Q: What does DFT-LDA give for Cu₂GaInO₄ (P2/m)?
A: The a-axis length is 5.414 Å, the unit cell dimension b is 3.101 Å, the lattice parameter c is 5.965 Å, the mass per unit volume is 6.548 g/cm3, the average nearest-neighbour interatomic distance is 1.872 Å and the β angle of the conventional unit cell is 108.0 °.

Q: What does DFT (PBEsol) give for BaZn2Sn2 (P4/nmm)?
A: The a-axis length is 4.734 Å, the lattice parameter c is 11.09 Å, the mass per unit volume is 6.757 g/cm3, the average nearest-neighbour interatomic distance is 2.883 Å, the minimum distance from Zn to its nearest neighbors is 2.652 Å and the maximum first-shell Zn–neighbour separation r_max is 2.797 Å.
When it is measured, a = 4.69, c = 11.33 Å (diffraction) and the density is 6.63 g/cm³ (CaBe2Ge2 type, measured density).

Task: estimate the DFT (PBE) result for SrCaRu2O6 (I-42m) (+0.5% biaxial strain in the (001) plane).
Answer: a-axis length 5.516 Å, lattice parameter c 7.961 Å, mass per unit volume 5.838 g/cm3, average nearest-neighbour interatomic distance 2.096 Å, minimum distance from Ca to its nearest neighbors 2.419 Å and maximum first-shell Ca–neighbour separation r_max 2.419 Å

Task: estimate the DFT (PBEsol) result for PbRuS₄ (Cmmm) (under 2.5 GPa).
Answer: a-axis length 8.005 Å, unit cell dimension b 8.104 Å, lattice parameter c 3.850 Å, mass per unit volume 5.804 g/cm3, average nearest-neighbour interatomic distance 2.370 Å and average of the 6 shortest interatomic distances from the Pb site 2.619 Å

Q: What does DFT (PBEsol) give for Ba₃SSi (P3m1) (under 2 GPa)?
A: The a-axis length is 4.934 Å, the mass per unit volume is 4.580 g/cm3 and the average nearest-neighbour interatomic distance is 3.165 Å.

Q: What does DFT-LDA give for a free-standing 2D crystal of CeTe₃?
A: The a-axis length is 4.331 Å, the average nearest-neighbour interatomic distance is 3.124 Å, the separation of the outermost nuclei along the surface normal is 8.902 Å, the minimum distance from Te to its nearest neighbors is 3.062 Å and the maximum first-shell Te–neighbour separation r_max is 3.236 Å.

Q: What does DFT (PBEsol) give for Hf₂O₈TiZr (Amm2)?
A: The a-axis length is 3.523 Å, the unit cell dimension b is 7.032 Å, the lattice parameter c is 10.29 Å, the mass per unit volume is 8.129 g/cm3 and the average nearest-neighbour interatomic distance is 2.001 Å.

Task: estimate the PBE+U result for Gd₄GeSb₇ (P1).
Answer: a-axis length 4.179 Å, unit cell dimension b 7.470 Å and lattice parameter c 10.66 Å

Q: What does DFT (PBEsol) give for CoGe₄Ni₂Pd (Pm)?
A: The a-axis length is 5.475 Å, the unit cell dimension b is 3.368 Å, the lattice parameter c is 5.932 Å, the mass per unit volume is 8.703 g/cm3, the average nearest-neighbour interatomic distance is 2.350 Å and the β angle of the conventional unit cell is 90.31 °.

Task: estimate the DFT (PBE) result for Si₄Ti₂VW (Pmm2).
Answer: a-axis length 3.123 Å, unit cell dimension b 7.890 Å, lattice parameter c 4.699 Å, mass per unit volume 6.349 g/cm3, average nearest-neighbour interatomic distance 2.571 Å and minimum distance from Si to its nearest neighbors 2.532 Å

Task: estimate the DFT (PBEsol) result for Ba₂LaNbO₆ (C2/m) ((001) biaxial strain, ε = -1.2%).
Answer: a-axis length 10.31 Å, unit cell dimension b 5.967 Å, lattice parameter c 6.154 Å, mass per unit volume 6.399 g/cm3, average nearest-neighbour interatomic distance 2.169 Å and minimum distance from Ba to its nearest neighbors 2.677 Å

Q: What does DFT (PBE) give for NbMo3N4 (P-6m2) (+0.5% biaxial strain in the (0001) plane)?
A: The a-axis length is 2.894 Å, the lattice parameter c is 22.84 Å, the mass per unit volume is 8.758 g/cm3, the average nearest-neighbour interatomic distance is 2.193 Å, the minimum distance from Mo to its nearest neighbors is 2.187 Å and the maximum first-shell Mo–neighbour separation r_max is 2.192 Å.